{"compound": "CuGeInS4", "space_group": "#82", "method": "r2SCAN", "average volume per atom [Å³ per atom]": 22.3}
{"compound": "AlCo4Si3", "space_group": "#146", "method": "r2SCAN", "average volume per atom [Å³ per atom]": 10.9}
{"compound": "CoLa4O8", "space_group": "#65", "method": "HSE06", "average volume per atom [Å³ per atom]": 13.7}
{"compound": "CoV", "space_group": "#65", "system": "non-spin-polarized", "method": "r2SCAN", "average volume per atom [Å³ per atom]": 11.4}
{"compound": "stibnite antimony sulfide", "space_group": "#62", "method": "r2SCAN+rVV10", "average volume per atom [Å³ per atom]": 24.7, "experiment": "volume = 24.25 Å³/atom (diffraction)"}
{"compound": "pyrochlore bismuth pyrostannate", "space_group": "#227", "method": "r2SCAN+rVV10", "average volume per atom [Å³ per atom]": 13.6}
{"compound": "As2BaGa2", "space_group": "#14", "method": "HSE06", "average volume per atom [Å³ per atom]": 26.0, "experiment": "volume = 25.62 Å³/atom (200 K, diffraction)"}
{"compound": "CoGa8Y2", "space_group": "#123", "method": "r2SCAN", "average volume per atom [Å³ per atom]": 17.7}